{"formula": "Cs₃BiSbBr₉", "sg": "P3m1", "xc": "AM05", "reciprocal of the direction-averaged inverse hole effective mass [m_e]": 1.036}
{"formula": "Zn₅SSe₃Te", "sg": "Imm2", "xc": "DFT-PBE", "G_H [GPa]": 26.90, "Young's modulus (Voigt–Reuss–Hill average) [GPa]": 69.47, "VRH Poisson's ratio": 0.291, "longitudinal sound velocity v_l (polycrystalline) [km s⁻¹]": 4.268, "transverse wave speed c_T in a polycrystalline solid [km s⁻¹]": 2.317}
{"formula": "CoCu", "sg": "P6̄m2", "xc": "DFT-PBE", "formation enthalpy [eV per atom]": 0.14}
{"formula": "PbSn₃O₈", "sg": "Cmmm", "xc": "MACE-MPA-0 (machine-learned potential)", "minimum optical phonon frequency ω_min at the Γ point (imaginary modes negative) [1/cm]": 84.75}
{"formula": "MoAg", "sg": "Cmmm", "case": "+1.6% biaxial strain in the (001) plane, other dimensions held", "xc": "DFT (LDA)", "computed E_g [eV]": 0.00}
{"formula": "Mg₃GaAlO₆", "sg": "R3m", "case": "+1.5% uniaxial strain along [0001]", "xc": "PBE0", "computed E_g [eV]": 5.54}
{"formula": "LiCoOSe", "sg": "R3m", "case": "at 6 GPa", "xc": "DFT-r2SCAN", "remark": "doubtful", "reciprocal of the direction-averaged inverse hole effective mass [m_e]": 3.266}
{"formula": "Ti₂MoFe", "sg": "P2/m", "xc": "EAM (force field)", "remark": "doubtful: it relaxed to a cell whose proportions differ from the given one's by over 8%", "bulk modulus [GPa]": 143}
{"formula": "InGaSe₂", "case": "two-dimensional (2D) nanosheet, +1.6% uniaxial strain in its plane, at right angles to a shortest lattice vector", "xc": "DFT (LDA)", "remark": "doubtful", "VBM depth below vacuum [eV]": 6.04}
{"formula": "titanium dioxide (anatase)", "case": "+1% uniaxial strain along [110]", "xc": "WC", "computed E_g [eV]": 2.03, "experiment": "unstrained TiO2 (anatase, I41/amd): band gap = 3.2 eV (bulk value)"}
{"formula": "VRu₂NbO₈", "sg": "Pm", "case": "on the lattice of VTa2NbO8", "xc": "DFT-r2SCAN", "spin polarisation in the vicinity of the Fermi level [%]": 9.65, "largest local magnetic moment (spin contribution) [μB]": 0.865}
{"formula": "AlCl3", "case": "sheet, +1% biaxial strain in its plane", "xc": "PET-OMat-S (machine-learned potential)", "energy difference ΔE with respect to the unstrained lattice [meV per atom]": 1.288, "avg. in-plane σ_2D (tension > 0) [N/m]": 0.515}
{"formula": "Hg3S2Se", "sg": "Imm2", "xc": "PET-OMat-S (machine-learned potential)", "bulk modulus [GPa]": 46}
{"formula": "Mo₂Sn₃S₁₀", "sg": "C2/m", "case": "+1.2% uniaxial strain along [010]", "xc": "rev-vdW-DF2", "distance from tin to the furthest atom in its first coordination sphere [Å]": 2.612, "average transverse strain [%]": -0.531}
{"formula": "Hf₃WO₈", "sg": "P4̄m2", "xc": "PET-OMAD-S (machine-learned potential)", "minimum optical phonon frequency ω_min at the Γ point (imaginary modes negative) [1/cm]": 52.23}
{"formula": "Mg3Se2S", "sg": "Cmc21", "case": "+1.5% biaxial strain in the (010) plane", "xc": "DFT-PBEsol", "lattice parameter a [Å]": 12.66, "b lattice parameter [Å]": 7.073, "unit-cell parameter c [Å]": 6.753, "density [g/cm^3]": 2.888, "nearest-neighbor distance averaged over all atoms [Å]": 2.496, "shortest S–neighbor distance in the first coordination shell [Å]": 2.455}
{"formula": "Pt₃NiSi₄", "sg": "Pm", "case": "+1% biaxial strain in the (010) plane", "xc": "PET-OMat-S (machine-learned potential)", "average volume per atom [Å³ per atom]": 14.6}
{"formula": "tetragonal strontium tungstate", "case": "at 7.5 GPa", "xc": "DFT-r2SCAN", "computed E_g [eV]": 4.85}
{"formula": "α-beryllium chloride", "case": "-2% biaxial strain in the (100) plane", "xc": "r2SCAN+D3(BJ)", "average volume per atom [Å³ per atom]": 21.3, "experiment": "unstrained BeCl2 (Ibam): volume = 22.58 Å³/atom (diffraction)"}
{"formula": "Ge₂Y₂O₅", "sg": "P3̄m1", "xc": "DFT-r2SCAN", "remark": "doubtful: it includes the strain energy of another functional's geometry", "formation enthalpy [eV per atom]": -2.22}
{"formula": "Cr₄GaAlC₂", "sg": "P6̄m2", "case": "+1% biaxial strain in the (0001) plane, other dimensions held", "xc": "DFT-PBEsol", "density of states within about 0.2 eV of the Fermi energy [states/eV per atom]": 0.872}
{"formula": "InGaPSb", "sg": "R3m", "xc": "r2SCAN0", "computed E_g^dir [eV]": 1.259}
{"formula": "CrMoN2", "sg": "P3m1", "xc": "PW91", "remark": "doubtful", "computed E_g [eV]": 0.00}
{"formula": "w-boron nitride", "case": "+3% uniaxial strain along [0001], other dimensions held", "xc": "DFT-PBE", "computed E_g^dir [eV]": 7.458, "experiment": "BN (hexagonal (layered), P63/mmc): smallest direct gap = 6.42 eV (film, 300 K, photocurrent excitation spectroscopy)"}